DFT results

Sm (space group P63/mmc) by PBE → volume per atom 39 Å³/atom [experiment: volume = 33.79 Å³/atom (diffraction)]
PbCdSe2 (space group R3m) by SevenNet-0 (machine-learned potential) → volume per atom 34 Å³/atom
MnZn (space group Pm-3m) by RPBE (remark: doubtful) → volume per atom 15 Å³/atom [experiment: volume = 14.47 Å³/atom (diffraction)]
Ni₄AgCuSn₂ (space group No. 166) by PET-OMat-S (machine-learned potential) → volume per atom 14 Å³/atom
β-cristobalite SiO2 (space group I-42d) by PET-OMat-S (machine-learned potential) → volume per atom 16 Å³/atom [experiment: SiO2 (P3221): volume = 12.56 Å³/atom (diffraction)]
RuCoPtSi₆ (space group No. 42) by PBE → volume per atom 15 Å³/atom
B2 TaRu (space group Pm-3m) by PBE → volume per atom 16 Å³/atom [experiment: volume = 16.19 Å³/atom (diffraction)]
MgCd₂ZnS₄ (space group No. 156) by SevenNet-l3i5 (machine-learned potential) → volume per atom 24 Å³/atom